Computed values

1. HfZrNb$_2$Si$_4$ (Pmm2): r2SCAN meta-GGA V/N 17 A^3/atom
2. In$_2$GaNSb$_2$ (P3m1): PET-OMat-S (machine-learned potential) V/N 27 A^3/atom
3. HgCd$_3$S$_2$Se$_2$ (P3m1), ε$_{biax}$ = +1% in the (0001) plane: r2SCAN meta-GGA V/N 28 A^3/atom
4. ordered Ta$_{0.5}$Nb$_{0.5}$S$_4$ (P422): r2SCAN meta-GGA V/N 19 A^3/atom
5. SrCaHf$_2$O$_6$ (P4/mmm): r2SCAN meta-GGA V/N 14 A^3/atom
6. germanium-I: LAK V/N 24 A^3/atom; vs lab value: volume 22.64 Å³/atom (298 K, diffraction)
7. GaAlO3 (R3c), -1.5% biaxial strain in the (0001) plane: DFT (PBEsol) V/N 9 A^3/atom
8. AuCuF$_2$ (R3m), under 1.5 GPa: DFT (PBE) V/N 14 A^3/atom